{"formula": "AlBiO₃", "sg": "R3m", "case": "+0.75% uniaxial strain along [11-20]", "xc": "GLLB-SC", "calculated VBM–CBM gap [eV]": 4.98}
{"formula": "WTiTe₈", "sg": "P422", "xc": "optB88-vdW", "lowest optical phonon frequency at Γ (imaginary shown as negative) [cm⁻¹]": 18.31}
{"formula": "cubic zirconium mononitride", "case": "+1.6% biaxial strain in the (001) plane", "xc": "WC", "remark": "without LO-TO splitting", "highest optical phonon frequency at Γ [cm⁻¹]": 501}
{"formula": "ferroelectric sodium nitrite", "case": "+1.6% uniaxial strain along [010]", "lab value": "unstrained NaNO2 (Imm2): optical gap = 3.14 eV (293.15 K, optical absorption edge)", "xc": "HSE06@PBE", "calculated minimum direct energy gap [eV]": 4.599}
{"formula": "tungsten disulphide", "case": "freestanding sheet", "xc": "DFT (LDA)", "lowest optical phonon frequency at Γ (imaginary shown as negative) [cm⁻¹]": 299.8}
{"formula": "AlBN₂", "sg": "P-4m2", "case": "-3.6% biaxial strain in the (001) plane", "xc": "DFT (r2SCAN)", "ΔE vs. the undeformed cell [meV atom⁻¹]": 37.51, "mean in-plane normal stress in the tension-positive convention [GPa]": -21.52}
{"formula": "Nb₂RbO₆", "sg": "Fd-3m", "xc": "PET-OMat-S (machine-learned potential)", "incompressibility [GPa]": 88}
{"formula": "TaCr₃CN₃", "sg": "P3m1", "case": "+1.6% uniaxial strain along [0001], other dimensions held", "xc": "DFT-PBEsol", "mean nearest-neighbour distance [Å]": 2.049, "minimum distance from N to its nearest neighbors [Å]": 2.023, "maximum distance from N to its first-shell neighbors [Å]": 2.203}
{"formula": "TaBiPI", "sg": "P3m1", "xc": "PBE+D3(BJ)", "ΔH_f [eV atom⁻¹]": 0.09}
{"formula": "InNiCuAg", "sg": "F-43m", "xc": "PET-OMat-S (machine-learned potential)", "lowest optical phonon frequency at Γ (imaginary shown as negative) [cm⁻¹]": 115.0}
{"formula": "Ga5AlP6", "sg": "Cm", "xc": "DFT-PBEsol", "hole effective mass (harmonic mean over directions) [mₑ]": 0.285}
{"formula": "Y2InGaO6", "sg": "R3", "xc": "AM05", "remark": "doubtful: it includes the strain energy of another functional's geometry", "ΔH_f [eV atom⁻¹]": -2.53}